Calculated properties

thulium hafnium nitride (Tm4HfN5) [I4/m]
functional: phonons alone in r2SCAN, at 300 K
r2SCAN electron mean free path at 300 K: 13.9 nm

CuBe2AlTe4 [I-4], temperature: 300
functional: Boltzmann equation in the hybrid HSE06
κ_l,avg (HSE06, T = 300 K): 17.7 W/m-K
lattice thermal conductivity along the least conductive direction at 300 K (BTE, HSE06): 16.81 W/m-K
κ_L anisotropy (max/min) at 300 K from the HSE06 phonon BTE: 1.08
mode-averaged relative phonon linewidth ⟨Γ/ω⟩ (HSE06 + BTE, 300 K): 0.75 %
proportion of lattice thermal conductivity due to interband phonon tunnelling at 300 K (Boltzmann transport, HSE06): 0.33 %

SiN2S2O8F6 [C2/m]
functional: the Bethe-Salpeter equation for an X-ray absorption spectrum (on r2SCAN's bands)
σ_abs at the first N K-edge XAS peak (BSE): 15.52 Mb

SrI2·6H2O [P321]
functional: r2SCAN+rVV10
mean atomic volume: 12.6 Å³/atom

bismuth gold oxide (Bi4Au2O9) [P-42_1c]
functional: r2SCAN with the gap of HSE06, with independent particles
maximum principal index of refraction at λ = 633 nm: 2.68

F5NORb2Ru [I4mm]
functional: HSE06 hybrid DFT
calculated energy band gap: 3.54 eV

ordered Sn0.2Ge0.8Se [R3m]
functional: r2SCAN+rVV10
ΔE_f: -0.23 eV atom⁻¹

yttrium actinium oxide (YAcO3) [Pnma]
functional: r2SCAN meta-GGA
ΔE_f: -3.75 eV atom⁻¹

BaMg2Sb2 [P-3m1], temperature: 300, bands: hse06, carriers: electrons, doping: 19
functional: AMSET (r2SCAN's bands fitted to HSE06's, with spin-orbit coupling)
S (AMSET, n_e = 10¹⁹ cm⁻³, T = 300 K): -311 μV/K
AMSET power factor at 300 K and optimal electron doping: 40.6 μW/(cm K²)
maximum n-type power factor along the best axis at 300 K (AMSET): 56.0 μW/(cm K²)
n-type power factor anisotropy at 300 K (AMSET, best-axis peak over worst-axis value at the same doping): 5.8
maximum n-type thermoelectric figure of merit at 300 K for an assumed κ_L: 0.71

magnesium aluminum titanium nitride (MgAl2TiN4) [Pmn2_1]
functional: r2SCAN meta-GGA
mean atomic volume: 11.3 Å³/atom

LaS3Sb [P2_1/m]
functional: r2SCANh
ΔE_f: -1.40 eV atom⁻¹

ordered In1.5Al0.5F3 [R-3]
functional: at 0 K, the Pockels tensor
largest clamped electro-optic coefficient: 0.00 pm/V
highest ratio of constant-strain n³r to relative permittivity along the field: 0.00 pm/V
clamped (n³r)_max: 0.0 pm/V

thallium vanadium oxide (Tl2VO3) [P2_1/m], temperature: 300
functional: Boltzmann equation in the hybrid HSE06
remark: without scattering by spins, k-mesh untested
κ_l,avg (HSE06, T = 300 K): 0.83 W/m-K
lattice thermal conductivity along the least conductive direction at 300 K (BTE, HSE06): 0.59 W/m-K
κ_L anisotropy (max/min) at 300 K from the HSE06 phonon BTE: 1.97

intermetallic Nb6IrAl [Pm-3], (201) facet
functional: r2SCAN meta-GGA
electron work function: 4.13 eV

C10H17 [P-1], (100) facet
functional: r2SCAN+rVV10
E_vac − E_VBM: 4.74 eV

ordered Cd0.5Zn0.5As2 [P2_1/c]
functional: r2SCAN meta-GGA
bulk modulus B: 54 GPa

CdCs2GeI6 [Fm-3m]
functional: r2SCAN meta-GGA
bulk modulus B: 21 GPa

Cu2GaP3S3Si2Zn [P2], (010) facet
functional: r2SCAN+rVV10
surface energy per unit area: 1.05 J m⁻²

Be2O4Si [I-42d]
functional: HSE06 hybrid DFT
calculated energy band gap: 8.05 eV
measured: Be2O4Si (R-3): band gap 8.5 eV (single crystal, 300 K, estimate from VUV reflection and luminescence excitation spectra)

LiCaMgFeO4 [P21/m]
functional: r2SCAN+U+rVV10
ΔE_f: -2.47 eV atom⁻¹

(S4)(S6)(As4O6)2 [Cm], (20-3) surface
functional: r2SCAN+rVV10
surface energy per unit area: 0.12 J m⁻²

AsCdIn3Se4 [P1]
functional: an optimally tuned hybrid (PBE-based)
optimally tuned short-range exact-exchange fraction: 30.0 %
spatial spread of the Wannier orbital on which the hybrid functional is tuned: 2.75 Å²

ordered Ge0.5Si0.5 [P-3m1], temperature: 300
functional: Boltzmann equation in PET-MAD, on a structure that the potential relaxed and DFT didn't
average lattice thermal conductivity at 300 K from the Boltzmann transport equation with a machine-learned potential: 38.61 W/m-K
κ_L along the highest-κ_L direction (BTE, MLIP, 300 K): 47.79 W/m-K
LTC in the most thermally resistive direction at 300 K from the phonon Boltzmann equation with MLIP force constants: 20.25 W/m-K
highest-to-lowest directional ratio of lattice thermal conductivity κ_l at 300 K obtained by solving the BTE with a machine learning potential (MLP): 2.36
direction-averaged LTC in the isotopically pure limit at 300 K (MLP-based phonon BTE): 42.49 W/m-K
mean frequency-normalised phonon linewidth at 300 K from MLIP-based Boltzmann transport: 0.36 %

intermetallic Mo2Tc [I4/mmm], (213) facet
functional: r2SCAN+rVV10
electron work function: 4.28 eV

B2Cu2KLaS6 [P1]
functional: HSE06, of the electrons alone, at long wavelengths
optical birefringence: 0.475
n: 2.137

ordered Mg0.25Cd0.75Se [P-43m]
functional: strained cells' stresses (r2SCAN+rVV10)
longitudinal elastic constant supplied to AMSET: 73 GPa

cesium vanadium oxide (CsVO3) [Pbcm]
functional: r2SCAN+U
mean atomic volume: 19.4 Å³/atom
measured: volume 19.11 Å³/atom (diffraction)

Ag2Co2InO12P3 [C2/c], temperature: 300
functional: Boltzmann equation in PET-OMat, on a structure that the potential relaxed and DFT didn't
remark: without scattering by spins
b-axis lattice thermal conductivity at 300 K (machine-learned interatomic potential, phonon BTE): 0.78 W/m-K
c-axis lattice thermal conductivity at 300 K from the Boltzmann transport equation with a machine-learned potential: 1.24 W/m-K

YFeO3 [P63cm]
functional: r2SCAN+U
wavenumber of the lowest optical phonon at the Γ point: 97 1/cm

LaIrSb3 [Pbcm], (011) surface
functional: r2SCAN meta-GGA
surface energy per unit area: 0.89 J m⁻²

Bi2MgO6 [P42/mnm]
functional: r2SCAN meta-GGA
shear modulus: 70 GPa
Young's modulus (Y): 181 GPa

intermetallic HfGa [P4/mmm]
functional: r2SCAN meta-GGA
magnetic moment per atom: 0.00 μB per atom